1. beta-cristobalite SiO2 (I-42d), +1% uniaxial strain along [001]: GW (G₀W₀@PBE) calculated smallest valence-to-conduction band gap at the same k-point 8.911 eV; vs observed: unstrained SiO2 (P42/mnm): optical gap = 8.75 eV (single crystal, 290 K, optical absorption threshold)
2. griceite (LiF), (111) plane strained biaxially by +1%: PBEsol0 calculated smallest valence-to-conduction band gap at the same k-point 11.90 eV; vs observed: unstrained LiF (Fm-3m): band gap = 13.6 eV (direct, at zone centre)
3. Cu3Au-type Pd3Sn: PBEsol polycrystalline longitudinal sound velocity 4.819 km/s, transverse wave speed cT in a polycrystalline solid 2.412 km/s, Debye temperature from elastic constants 321.7 K
4. B1 CaTe: PBE electron effective mass 0.36 m_0
5. Sn2CuIn (P-6m2): PBEsol ρ × λ parallel to the c axis 9.898 10⁻¹⁶ Ω m²
6. CoAuAl2 (Fm-3m): PBE lowest ω_opt(Γ) (< 0 if imaginary) 104.8 cm-1
7. AlWC2 (P-6m2): PBE ΔEf 0.16 eV atom⁻¹
8. ordered Sn0.5Si0.5O2 (I41/a): PET-OMAD-S (machine-learned potential) elastic stiffness c44 51.59 GPa, Hill-averaged Poisson ratio 0.342, polycrystalline longitudinal sound velocity 6.996 km/s, transverse wave speed cT in a polycrystalline solid 3.432 km/s, Debye temperature from elastic constants 536.8 K
9. TaMoCO (P3m1), in the TaMoCN lattice: r²SCAN mean density of states in a window of roughly ±0.2 eV centred on EF 0.509 states/eV per atom, average Fermi velocity 4.051 10⁵ m/s
10. KI (Fm-3m), at p = 3 GPa: PBEsol calculated smallest valence-to-conduction band gap at the same k-point 4.268 eV; vs observed: KI (rocksalt, Fm-3m) at ambient pressure: band gap = 6.0 eV
11. LuIn3 (Pm-3m): WC mean density of states in a window of roughly ±0.2 eV centred on EF 0.419 states/eV per atom
12. CaAl2Si2-type BaMg2As2: GW (G₀W₀@PBEsol) calculated bandgap 1.65 eV
13. ordered GaP0.5As0.5 (P3m1): PET-OMAD-S (machine-learned potential) average volume per atom 21.4 Å3/atom
14. ordered Ga0.5Al0.5N (P4/mmm), -1.5% [110] uniaxial strain: revPBE+D3(BJ) E_strained − E_unstrained 2.144 meV per atom, σ_uniaxial (tensile > 0) -5.329 GPa
15. B4 ZnO, at p = 5 GPa: PBEsol directional harmonic mean hole mass ⟨1/mh*⟩⁻¹ 0.413 m_0; vs observed: ZnO (wurtzite, P63mc) at ambient pressure: hole mass = 0.59 m_e (single value)
16. RbYS2 (R-3m), (0001) in-plane biaxial strain of -3%, no out-of-plane cell relaxation: PET-OMat-S (machine-learned potential) E_strained − E_unstrained 17.50 meV per atom, average in-plane stress (tensile positive) -3.587 GPa